Calculated properties

With PBEsol, we obtain for Ag2Rb2Se4Ti [C222, #21] (at the lattice parameters of K2Ag2TiSe4) a low-frequency dielectric constant of 9.4. Calculations on Pb3S5SeSn3 [Cm, #8] with vdW-DF3-opt1 yield a calculated bandgap energy of 0.67 eV. With r2SCAN, we obtain for HgIn4Sb4S [R3m] a density of 5.830 g/cc, a ⟨dNN⟩ of 2.738 Å, an a-axis length of 4.589 Å, a c-axis length of 55.24 Å and an average distance from the Sb site to its 4 nearest neighbors of 2.816 Å. Calculations on Ca3S5SeZn3 [P3m1, #156] with PBEsol yield a lowest zone-center optical phonon frequency (negative if imaginary) of -29.52 cm⁻¹, a mean clamped-ion dielectric constant of 5.135, a static refractive index n(0) averaged over directions of 2.266 and an optical anisotropy Δn (ne − no) of -0.122. With HISS, we obtain for B2 AlPd [Pm-3m, #221] (biaxial ε∥ = +1.2%, (001) plane) an electronic DOS in a window of about ±0.2 eV centered on the Fermi energy of 0.245 states/eV per atom and a mean magnitude of the group velocity on the Fermi surface of 13.42 10⁵ m/s. Calculations on Ga2InSrZn [Imm2, #44] with PBEsol yield a calculated bandgap energy of 0.00 eV. Calculations on K3ScCl6 [R-3] (+0.8% uniaxial strain along [0001]) with r2SCAN yield a V/N of 30.5 Å³/atom. With LDA, we obtain for Al3BP3Sb [P3m1, #156] an electronic DOS in a window of about ±0.2 eV centered on the Fermi energy of 0.148 states/eV per atom. Calculations on Al3Ir2La [P6/mmm, #191] with PBEsol (remark: without LO-TO splitting) yield a highest Γ-point phonon frequency of 439 cm⁻¹. With r2SCAN, we obtain for In3Ga3AlAs7 [R3m] (on the lattice of In3Ga3AlSb7) (remark: without LO-TO splitting) a highest Γ-point phonon frequency of 289 cm⁻¹. Calculations on ScS2 [C2/m] (on the lattice of LuS2) with HSE06 yield a calculated smallest direct gap of 2.701 eV. With PBEsol, we obtain for Br2Cl3ILi6 [P1, #1] a bulk elastic modulus of 22 GPa. With PBEsol+DMFT, we obtain for WTiAl10 [P312] a maximum long-time d-shell magnetic moment in the paramagnetic phase of 0.405 μB, a largest unscreened (instantaneous) d-shell local moment of 1.694 μB and a m*/m_band of 1.174. Calculations on In6NP5 [P3m1, #156] with HSE06 yield a V/N of 23.9 Å³/atom. Calculations on BaAl3 [Pmmm] with PBEsol yield an electronic DOS in a window of about ±0.2 eV centered on the Fermi energy of 0.343 states/eV per atom, a free-carrier plasma energy averaged over all directions of 6.025 eV and a direction-averaged ρλ of 14.36 10⁻¹⁶ Ω m². With r2SCAN, we obtain for AgNb5 [Cmmm, #65] (at the lattice parameters of Nb5Cu) (remark: without LO-TO splitting) a highest Γ-point phonon frequency of 245 cm⁻¹. With HSE06, we obtain for Sm2SbO2 [I4/mmm] a V/N of 20.8 Å³/atom. Calculations on Bi2S3 [R-3c] with r2SCAN yield a V/N of 27.8 Å³/atom. When Bi2S3 (Pnma) is measured, the volume is 25.35 Å³/atom (diffraction). Calculations on ZnGa2GeN4 [Pm] with PBEsol yield a lowest zone-center optical phonon frequency (negative if imaginary) of 123.0 cm⁻¹. Calculations on SrMgAuSi2 [I-4m2] with HISS+SOC yield a calculated bandgap energy of 0.00 eV. Calculations on Pb2Hg4Se3S3 [P1] (+2% biaxial strain in the (001) plane) with GW (G₀W₀@HSE06) yield a calculated smallest direct gap of 2.390 eV. With HSE06, we obtain for ScInGaN3 [P3m1] (+1.5% uniaxial strain along [0001], other dimensions held) a calculated bandgap energy of 2.68 eV. Calculations on PtSiY2 [Amm2, #38] with r2SCAN yield a V/N of 22.3 Å³/atom. Calculations on Be2Br6CsK [Cm, #8] (biaxial ε∥ = -1.5%, (100) plane) with mBEEF yield a calculated smallest direct gap of 5.367 eV. Calculations on gallium monoxide [Imm2, #44] (-1% [010] uniaxial strain) with revPBE0 yield a calculated bandgap energy of 3.59 eV. Calculations on Ba2O5RbTa [Immm, #71] (biaxial ε∥ = +1.6%, (010) plane) with r2SCAN yield a V/N of 18.1 Å³/atom. With HISS, we obtain for Co3Si [Pm-3m, #221] (biaxial ε∥ = +1.5%, (111) plane) a magnetic moment per atom of 1.23 Bohr magnetons per atom. Calculations on F4MgRbTl [I4mm, #107] with rSCAN yield an electron effective mass m* of 0.63 mₑ. With MACE-MPA-0 (machine-learned potential), we obtain for Cd4SSe2Te [R3m, #160] a c44 of 11.62 GPa, a ν_VRH of 0.348, a longitudinal acoustic velocity (polycrystalline average) of 3.324 km s⁻¹, a transverse wave speed cT in a polycrystalline solid of 1.606 km s⁻¹ and an elastic Debye temperature θD of 171.5 K. With MACE-MPA-0 (machine-learned potential), we obtain for MnCo5Sb [P4/mmm] a bulk elastic modulus of 130 GPa. Calculations on CdZn5Te6 [P3m1] with HSE06 yield a calculated bandgap energy of 1.88 eV. With r2SCAN, we obtain for NiZn4Cu2 [I4/mmm] a V/N of 13.4 Å³/atom.